First-principles data

compound; symmetry; case; functional; result; experiment
CsCl-type RhIn; -; Zr incorporated on the In sublattice, 12.5% Zr doping; optB88-vdW; N(E) within ~0.4 eV of EF 0.545 states/eV per atom; -
TiWCoPtSi4; #8; -; r2SCAN; N(E) within ~0.4 eV of EF 0.493 states/eV per atom; -
ScPdGa4; #11; Si incorporated on the Ga sublattice (5-fold site), 1 of 16 replaced; r2SCAN+SOC; N(E) within ~0.4 eV of EF 0.281 states/eV per atom; -
Mo3ReS7Te; #6; neutral vacant Mo site (next to 4 S and 2 Te), 24-atom supercell; LDA; "N(E) within ~0.4 eV of EF 0.545 states/eV per atom; net magnetic moment of the simulation cell (spin only) 0.000 Bohr magnetons; max. atomic spin moment ms 0.002 Bohr magnetons"; -
BaAlP2O8; #164; -; rev-vdW-DF2; N(E) within ~0.4 eV of EF 0.505 states/eV per atom; -
Ge3C4; Cm; -; vdW-DF3-opt2; N(E) within ~0.4 eV of EF 0.168 states/eV per atom; -
Co2B; I4/mcm; -; r2SCAN; "N(E) within ~0.4 eV of EF 0.680 states/eV per atom; spin polarisation in the vicinity of the Fermi level -60.96 %; max. atomic spin moment ms 1.408 Bohr magnetons"; ordered moment = 0.764 μB (for Co, saturation magnetization)
Hf2Co3NiSi4; #115; Ta incorporated on the Hf sublattice, 1 of 8 replaced; r2SCAN; "N(E) within ~0.4 eV of EF 0.430 states/eV per atom; spin polarisation in the vicinity of the Fermi level 0.05 %; max. atomic spin moment ms 0.889 Bohr magnetons"; -
ordered Sn0.25Si0.75; #156; Ge incorporated on the Si sublattice (site 3 of 9), 1 of 27 replaced; LDA; N(E) within ~0.4 eV of EF 0.122 states/eV per atom; -
PdNiAuIn; #47; neutral vacant Au site, 32-atom supercell; HSE06; N(E) within ~0.4 eV of EF 0.237 states/eV per atom; -
C15 TiCo2; #227; Be incorporated on the Co sublattice, 25% Be doping; MS-PBEl; N(E) within ~0.4 eV of EF 0.925 states/eV per atom; -
Ti5Te8; #12; neutral C interstitial, 26-atom supercell; TASK; N(E) within ~0.4 eV of EF 0.602 states/eV per atom; -
BaAu2AlSn; P4/nmm; -; r2SCAN; N(E) within ~0.4 eV of EF 0.441 states/eV per atom; -
La3Y2Sn3; #193; neutral vacant La site, 32-atom supercell; r2SCAN; N(E) within ~0.4 eV of EF 0.846 states/eV per atom; -
La2PtSe; P63/mmc; neutral Pt-on-Se antisite, 32-atom cell; mTASK; N(E) within ~0.4 eV of EF 0.552 states/eV per atom; -
Zr2NiIr3; #166; -; HSE06; N(E) within ~0.4 eV of EF 0.734 states/eV per atom; -
Zr3AlC; #63; -; HSE06; N(E) within ~0.4 eV of EF 0.497 states/eV per atom; -
Ru3PtAl4; #166; neutral antisite Al on the Ru sublattice (14-fold site), 32-atom supercell; optB88-vdW; N(E) within ~0.4 eV of EF 0.231 states/eV per atom; -
epsilon-tricobalt nitride; -; F incorporated on the N sublattice, 1 of 6 replaced; r2SCAN; "N(E) within ~0.4 eV of EF 0.820 states/eV per atom; spin polarisation in the vicinity of the Fermi level -62.17 %; net magnetic moment of the simulation cell (spin only) 26.98 Bohr magnetons; max. atomic spin moment ms 1.994 Bohr magnetons"; -
ZrWMoN2; #9; neutral vacant Zr site, 30-atom supercell; HISS; N(E) within ~0.4 eV of EF 0.281 states/eV per atom; -
Ta9VMo6; #8; dopants on mutually distant sites; PBEsol; "N(E) within ~0.4 eV of EF 0.897 states/eV per atom; energy change ΔE on forming the pair from isolated defects -0.081 eV"; -
LaNiRuGe2; #119; neutral antisite Ge on the Ru sublattice, 25-atom supercell; vdW-DF2; N(E) within ~0.4 eV of EF 0.597 states/eV per atom; -
Pd2B; #58; Ni incorporated on the Pd sublattice, 25% Ni doping; optB86b-vdW; N(E) within ~0.4 eV of EF 0.301 states/eV per atom; -
CaPdIn; #157; Li incorporated on the Pd sublattice (next to 3 Ca and 6 In), 1 of 9 replaced; PBEsol; N(E) within ~0.4 eV of EF 0.498 states/eV per atom; -